DFT results

YbNiSb [F-43m] | PBEsol | lattice parameter along the a axis: 6.261 Å; vs measured: a = 6.238 Å (diffraction)
Cs4HBr3 [Cmmm] | r2SCAN | lattice parameter along the a axis: 10.14 Å | cell length b: 14.31 Å | c: 5.059 Å
NbW3S7Te [P3m1], P substituting for S (site 4 of 7), 1 in 21 | r2SCAN+D3(BJ) | lattice parameter along the a axis: 3.258 Å | c: 24.86 Å | average nearest-neighbor distance at the 3-coordinate dopant site: 2.424 Å | per-atom volume change ΔV/V_0: -0.367 %
SrAu6Si [R-3m] | r2SCAN | lattice parameter along the a axis: 6.727 Å | c: 13.20 Å | volumetric mass density: 12.49 g/cm3 | mean nearest-neighbor separation: 2.582 Å | minimum atomic pair distance r_min: 2.458 Å
ZnSiO3 ilmenite, tellurium-for-silicon substitution, 1 in 8 | r2SCAN | lattice parameter along the a axis: 4.860 Å | c: 13.78 Å | average nearest-neighbor distance at the 6-coordinate dopant site: 2.115 Å | per-atom volume change ΔV/V_0: 4.849 %
AgBC4N4 [P-43m], aluminum-for-silver substitution, 1 in 4 | r2SCAN | lattice parameter along the a axis: 5.620 Å | average nearest-neighbor distance at the 4-coordinate dopant site: 1.830 Å | per-atom volume change ΔV/V_0: -6.318 %
Cd8S4SeTe3 [P1] | PBEsol | lattice parameter along the a axis: 4.318 Å | cell length b: 8.280 Å | c: 13.41 Å
Mg2OS [Pmmn], phosphorus-for-sulfur substitution, 1 in 8 | HSE06 | lattice parameter along the a axis: 3.487 Å | cell length b: 4.028 Å | c: 7.911 Å | average nearest-neighbor distance at the 7-coordinate dopant site: 2.710 Å | per-atom volume change ΔV/V_0: 0.582 %
Sb2SeTe2 [P-1] | r2SCAN+D3(BJ) | lattice parameter along the a axis: 4.196 Å | cell length b: 11.09 Å | c: 11.30 Å | volumetric mass density: 6.210 g/cm3 | mean nearest-neighbor separation: 2.926 Å | avg. interlayer spacing: 10.14 Å
Sr2CaPt7Al2 [R-3m], lead-for-aluminum substitution, 12.5% Pb | r2SCAN | lattice parameter along the a axis: 5.608 Å | c: 25.38 Å | average nearest-neighbor distance at the 6-coordinate dopant site: 2.678 Å | per-atom volume change ΔV/V_0: 1.471 %
Ba4TiRu3O12 [R-3m], potassium-for-barium substitution (site 2 of 2), 1 in 8 | r2SCAN | lattice parameter along the a axis: 5.713 Å | c: 28.51 Å | average nearest-neighbor distance at the 12-coordinate dopant site: 2.887 Å | per-atom volume change ΔV/V_0: -0.248 %
Ni2AuZn [P4/mmm], copper-for-zinc substitution, 1 in 8 | PBEsol | lattice parameter along the a axis: 3.741 Å | c: 3.601 Å | average nearest-neighbor distance at the 12-coordinate dopant site: 2.601 Å | per-atom volume change ΔV/V_0: -0.345 %